Calculated properties

[r²SCAN] orthorhombic Rb4CoO2F3 (Cmmm): net magnetization = 0.00 μB/atom
[r²SCAN] SrBC2Cl (P1): D_calc = 2.98 g cm⁻³, formation energy with respect to competing phases = 10 meV per atom, cohesive energy of the solid = 5.97 eV atom⁻¹
[r²SCAN] RbHfF5 (P4/mmm): net magnetization = 0.00 μB/atom
[r2SCAN+U] Mn2OF3 (P-1): theoretical electronic band gap = 0.94 eV
[GGA-PBE] cubic TiCoSn (F-43m): net magnetization = 0.27 μB/atom [measured: saturation moment per atom 0.119 μB (C1_b half-Heusler)]
[HSE] trigonal thulia (P-3m1) (remark: 4f levels left out): theoretical smallest direct gap = 6.08 eV [measured: Tm2O3 (Ia-3): band gap 5.4 eV (optical edge)]
[r²SCAN] tetragonal Zr2Co2In (P4/mbm), treated as non-magnetic: D_calc = 8.20 g cm⁻³, cohesive energy of the solid = 4.92 eV atom⁻¹, DOS at E_F = 0.81 per eV per atom
[RPBE against the same mixture] double perovskite Ba2ScNbO6, compare: mixture: energy above the competing-phase mixture (RPBE) = -66 meV per atom
[r2SCAN+U] KMnFeF7 (C2/c): D_calc = 3.15 g cm⁻³, formation energy with respect to competing phases = 52 meV per atom
[r²SCAN] orthorhombic W3ReB4 (Imm2), treated as non-magnetic: D_calc = 15.81 g cm⁻³, cohesive energy of the solid = 7.32 eV atom⁻¹, DOS at E_F = 0.37 per eV per atom
[r2SCAN+rVV10] orthorhombic CsInI3 (Pnma): mass fraction released as I in the first step = 20.2 %
[r²SCAN] rhombohedral YAgS2 (R3m): D_calc = 4.57 g cm⁻³, formation energy with respect to competing phases = 38 meV per atom, cohesive energy of the solid = 4.75 eV atom⁻¹
[rev-vdW-DF2] WTeS (R3m): D_calc = 8.79 g cm⁻³, formation energy with respect to competing phases = 92 meV per atom
[r²SCAN] monoclinic Ni2FeSe2 (C2): net magnetization = 0.00 μB/atom
[HSE] triclinic Be3H4ClF (P1): mean atomic volume = 12.5 Å³ per atom
[r²SCAN] cubic NpRh2Sn (Fm-3m): enthalpy of formation = -0.64 eV atom⁻¹
[r2SCAN+rVV10] Lu2HgSe4 (Fd-3m): theoretical smallest direct gap = 0.15 eV
[GGA-PBE] monoclinic NiS2O7 (P21): site magnetic moment (max.) = 1.62 μB, saturation magnetic polarisation J_s = 0.00 T, energy by which FM order is favored over the best competing order = -15 meV per magnetic atom
[HSE] CdFeO2 (C2/m): electronic band gap at the HSE06 level = 0.37 eV
[r²SCAN] orthorhombic Sm4Mg13Ni4Cd3 (Amm2), treated as non-magnetic: enthalpy of formation = -0.17 eV atom⁻¹
[HSE] tetragonal CaCdSiS4 (I-4): theoretical electronic band gap = 4.17 eV
[r²SCAN] tetragonal Ba7Rh2O11 (I4/mmm): D_calc = 6.52 g cm⁻³, formation energy with respect to competing phases = 12 meV per atom, cohesive energy of the solid = 5.15 eV atom⁻¹, DOS at E_F = 0.26 per eV per atom
[HSE] rock-salt lithium bromide (Fm-3m): net magnetization = 0.00 μB/atom
[r²SCAN] orthorhombic strontium nickelate (Pnma): mean atomic volume = 12.0 Å³ per atom